First-principles data

Calculations on In3GaP3As [No. 8] (-2.4% biaxial strain parallel to (001)) with r²SCAN yield a calculated band gap of 0.75 eV.
With HSE06, we obtain for BaLaO (barium lanthanum oxide) [No. 129] a calculated band gap of 0.00 eV.
With r²SCAN+D3(BJ), we obtain for TiSnS2Te2 [No. 156] (remark: without LO-TO splitting) a highest zone-center phonon frequency of 340 cm-1.
With PBEsol, we obtain for SrNb2O6 [C2/m] a mean electron effective mass of 1.09 m_e.
Calculations on BaZrO3 (BZO) [No. 140] (-3% biaxial strain parallel to (001)) with r²SCAN yield a volume of 14.3 Å³/atom. Experimentally, unstrained BaZrO3 (Pm-3m) has a volume of 14.73 Å³/atom (diffraction).
Calculations on Cs2AgBiCl6 double perovskite [Fm-3m] (-1.6% biaxial strain in the (001) plane) with mBEEF yield a calculated smallest direct gap of 3.162 eV.
Calculations on MnPd2PtO6 (manganese palladium platinum oxide) [No. 65] with PBEsol yield a volume of 11.0 Å³/atom.
With MS0, we obtain for Li2TeIBr5 [No. 8] (uniaxially strained by +2% along [100], zero transverse strain) a calculated band gap of 2.33 eV.
With PBEsol, we obtain for tetragonal barium dioxide [No. 139] (sheared by +3.6% between the [001] and [110] axes) (remark: without LO-TO splitting) a highest zone-center phonon frequency of 918 cm-1. When unstrained BaO2 (I4/mmm) is measured, the highest zone-centre phonon is 843 cm⁻¹ (powder, Raman).
With PBEsol, we obtain for ScNiCoIn [F-43m] an elastic Debye temperature of 378.7 K.
Calculations on Sc2MgO4 [R3m] with HSE06 yield a calculated band gap of 4.60 eV.
Calculations on CsOsF6 (caesium hexafluoroosmate(V)) [No. 148] (uniaxially strained by +1.5% along [1-100]) with r²SCAN yield a lowest optical phonon at the zone centre (negative if imaginary) of 60.28 cm⁻¹.